DFT results

TaNbAs2 (Pc) / HSE06 / calculated Eg 0.0 eV
Ga1 In4 P5 (100) surface (I-4), slab thickness = 18.3 Å / HSE06 / calculated Eg 1.7 eV; vs experimental value: bulk Ga0.2In0.8P (alloy, F-43m): band gap = 1.54 eV (single crystal, 300 K, direct, absorption)
S3 Sc2 Y1 (10-10) surface (P-3m1), slab thickness = 12.9 Å / HSE06 / calculated Eg 0.0 eV
Cr3Si-type Nb3Rh / HSE06 / calculated Eg 0.0 eV; vs experimental value: band gap = 0 eV (a metal, no gap)
Ag2 Hf1 Ti1 (110) surface (P4mm), slab thickness = 9.4 Å / HSE06 / calculated Eg 0.0 eV
S3 Sn1 Sr2 (001) surface (C2/c), slab thickness = 11.9 Å / HSE06 / calculated Eg 2.6 eV
TaNb2Mo3 (Cmmm), (010) surface, 6.9 Å film / HSE06 / calculated Eg 0.0 eV
Cd1 Te5 Zn4 (100) surface (I-4), slab thickness = 9.7 Å / HISS+SOC / calculated Eg 2.4 eV
Al2 Ga1 N3 (100) surface (I-4m2), slab thickness = 6.3 Å / HISS / calculated Eg 4.1 eV; vs experimental value: Al2 Ga1 N3 (alloy, P63mc): band gap = 4.87 eV (film, optical transmittance and reflectance)
GeTe2 (I-42d), (110) surface, 8.2 Å film / HSEsol+SOC / calculated Eg 0.4 eV; vs experimental value: GeTe2 (amorphous): optical gap = 0.85 eV (film, as-deposited by vacuum evaporation, Tauc plot)
Gd1 K1 S2 (11-20) surface (R-3m), slab thickness = 4.0 Å / HSE06 / calculated Eg 3.8 eV; vs experimental value: Gd1 K1 S2 (R-3m): band gap = 3.76 eV (doped, band edge in photoluminescence excitation)
La2NiPdZn (Cm) / HSE12 / calculated Eg 0.0 eV
Hf1 Pt2 Se3 Te3 (Cm), nanosheet, 1-layer / HSE06+D3(BJ) / calculated Eg 0.6 eV
Al1 Si1 Ta4 (100) surface (I422), slab thickness = 9.3 Å / HSE12s / calculated Eg 0.0 eV
Ga4P3Sb (I-42m), (100) surface, 11.2 Å film / rev-vdW-DF2 / calculated Eg 0.2 eV
As1 Au1 Ca1, thin film exposing the (11-20) face, ~11 Å thick, indexed on the ordered crystal's axes, outermost As replaced by P / r²SCAN / calculated Eg 0.0 eV